Simulation summary

r2SCAN+D3(BJ)-ATM predicts that ordered Sc0.75Al0.25N in No. 166 (remark: doubtful: it includes the strain energy of another functional's geometry) has a formation energy per atom of -2.01 eV/atom.
WC gives ordered Ti0.5Zr0.5O2 in No. 115 (remark: doubtful: it includes the strain energy of another functional's geometry) a formation energy per atom of -3.21 eV/atom. In experiments on ZrTiO4 (Pbcn), the formation enthalpy is -2024.1 kJ/mol (298 K).
PET-OMAD-S (machine-learned potential) gives Ga3AsSb2 in P3m1 a formation energy per atom of -0.16 eV/atom.
DFT-PBE gives La10MnGa3 in No. 194 a formation energy per atom of -0.18 eV/atom.
PET-OMAD-S (machine-learned potential) predicts that ordered GaP0.25As0.75 in No. 121 has a formation energy per atom of -0.33 eV/atom.
DFT-PBEsol gives MgHgAsBr in No. 160 a formation energy per atom of -0.44 eV/atom.
PET-OMAD-S (machine-learned potential) predicts that Ga2CS in No. 156 has a formation energy per atom of -0.06 eV/atom.
DFT-r2SCAN gives ordered Cd0.4Zn0.6O in No. 160 (remark: doubtful: it includes the strain energy of another functional's geometry) a formation energy per atom of -1.40 eV/atom.
PBE+D3 predicts that ordered In0.5Ga0.5Sb in No. 8 (Cm site ordering) (remark: doubtful: it includes the strain energy of another functional's geometry) has a formation energy per atom of -0.12 eV/atom.
DFT-PBEsol gives ScSn2BiO6 in No. 38 a formation energy per atom of -1.66 eV/atom.
PET-OMAD-S (machine-learned potential) gives delta′-Ti2N in I41/amd a formation energy per atom of -1.48 eV/atom. As measured, Ti2N (P42/mnm) has a formation enthalpy of -397.4 kJ/mol (handbook value quoted as experimental).
DFT-PBE predicts that ordered Hf0.5Zr0.5GeO4 in No. 25 (remark: doubtful: it includes the strain energy of another functional's geometry) has a formation energy per atom of -2.28 eV/atom.
DFT (LDA) predicts that ordered Ba0.5Sr0.5ZrO3 in No. 65 (remark: doubtful: it includes the strain energy of another functional's geometry) has a formation energy per atom of -3.65 eV/atom.
rev-vdW-DF2 gives Al4HfC4 in No. 164 (remark: doubtful: it includes the strain energy of another functional's geometry) a formation energy per atom of -0.38 eV/atom.
PET-OMat-S (machine-learned potential) predicts that ordered Ga0.5Al0.5As in No. 5 has a formation energy per atom of -0.41 eV/atom.
PET-MAD-S 1.6 (machine-learned potential) predicts that La2Ag4MgIn in No. 123 has a formation energy per atom of -0.33 eV/atom.
MACE-MPA-0 (machine-learned potential) gives TbIn2Ga in No. 225 a formation energy per atom of -0.15 eV/atom.
DFT-PBE predicts that PdCoSi in No. 6 (remark: doubtful: it includes the strain energy of another functional's geometry) has a formation energy per atom of -0.42 eV/atom.
DFT-PBEsol predicts that AgIn4AuSn4 in No. 5 has a formation energy per atom of -0.07 eV/atom.
DFT (LDA) gives NaLaPb2O6 in No. 38 (remark: doubtful: it includes the strain energy of another functional's geometry) a formation energy per atom of -1.84 eV/atom.
DFT-PBEsol gives Mg2LaSbO6 in No. 148 a formation energy per atom of -2.51 eV/atom.
DFT-r2SCAN gives TiOsP in No. 189 a formation energy per atom of -0.91 eV/atom.
TPSS predicts that HfRuTi2O8 in No. 12 (remark: doubtful: it includes the strain energy of another functional's geometry) has a formation energy per atom of -2.60 eV/atom.
DFT-PBEsol predicts that Cs2Au2Zr2PN3 in No. 42 has a formation energy per atom of -0.55 eV/atom.
DFT-PBEsol predicts that Re2S3Se in P3m1 (remark: doubtful: it includes the strain energy of another functional's geometry) has a formation energy per atom of -0.31 eV/atom.
DFT-r2SCAN gives a 2D form of ordered Ge0.5Sn0.5SSe a formation energy per atom of -0.28 eV/atom.
PET-OMAD-S (machine-learned potential) gives Ge3Si5 in R3m a formation energy per atom of 0.01 eV/atom.
DFT-PBEsol predicts that In2Co3Ni3C2 in No. 115 has a formation energy per atom of -0.08 eV/atom.
DFT-PBEsol predicts that Y2ZrO5 in Cmcm (remark: doubtful: it includes the strain energy of another functional's geometry) has a formation energy per atom of -3.61 eV/atom.
DFT-PBE predicts that Nb5MoC3As3 in No. 156 has a formation energy per atom of -0.41 eV/atom.
DFT-PBE predicts that ordered SnS1.5Se0.5 in No. 156 (remark: doubtful: it includes the strain energy of another functional's geometry) has a formation energy per atom of -0.29 eV/atom.
rev-vdW-DF2 predicts that TaMo3Te8 in No. 187 has a formation energy per atom of -0.26 eV/atom.